crystal, symmetry, case, theory, remark, result, experiment
hafnium ditelluride, P-3m1, -, PBE+D3(BJ), -, V/N 29 Å^3/atom, -
MgSn₂O₃, -, "freestanding sheet, uniaxial ε = +4% along the shortest lattice translation", PBE, -, theoretical VBM–CBM gap 2.4 eV, -
2H-lead iodide, -, -1.5% (0001) biaxial strain, GW (G0W0 from PBE), -, theoretical VBM–CBM gap 3.1 eV, "unstrained PbI2 (hexagonal, P-3m1): band gap 2.3 eV (300 K, direct)"
wurtzite gallium phosphide, P6₃mc, -, r2SCAN, doubtful, electron effective mass 0.19 m_e, "GaP (F-43m): electron mass 0.25 m_e (n-type, cyclotron mass, B along [100], pulsed-field cyclotron resonance)"
Ga₃AlPAs₃, Cm, -, PBE, -, V/N 23 Å^3/atom, -
Sc₅PtSb₃, P6₃/mcm, -1.5% (0001) biaxial strain, MACE-MPA-0 (machine-learned potential), -, total energy per atom referenced to zero strain 5.326 meV per atom; ⟨σ∥⟩ (tension positive) -2.670 GPa, -
Fe₇Co, Immm, -, MEAM (force field), -, B0 185 GPa, -
alpha-silicon nitride, -, +0.5% (0001) biaxial strain, PBEsol, -, electron effective mass 0.71 m_e, "Si3N4 (amorphous): electron mass 0.5 m_e (film, approximate value)"
Sr₃HfSn₂O₉, P4/mmm, -, SevenNet-0 (machine-learned potential), -, ΔHf -2.6 eV/atom, -
Sn₃Ge₃N₈, R-3m, +2.25% (0001) biaxial strain, PBEsol, doubtful, hole effective mass (harmonic mean over directions) 1.112 m_e, -
PbBi₂Te₄, -, freestanding sheet, PBEsol, -, electron affinity 4.4 eV, -
hcp magnesium, -, under an applied pressure of 1.5 GPa, MEAM (force field), -, V/N 22 Å^3/atom, Mg (P63/mmc) at ambient pressure: volume 23.79 Å³/atom (diffraction)
Pb5Se3Te2, C2/m, -1% biaxial strain in the (001) plane, PET-MAD-S 1.6 (machine-learned potential), -, V/N 31 Å^3/atom, -
Ga₂AlPAs₂, P3m1, -1.5% (11-20) biaxial strain, r2SCAN, -, V/N 21 Å^3/atom, -
Se, P3121, -, PBEsol+D3(BJ), doubtful: the gap is so narrow that the bands may be crossed or inverted, theoretical VBM–CBM gap 0.1 eV, band gap 1.79 eV
MoRu₂, Fd-3m, -, PBE, -, V/N 15 Å^3/atom, -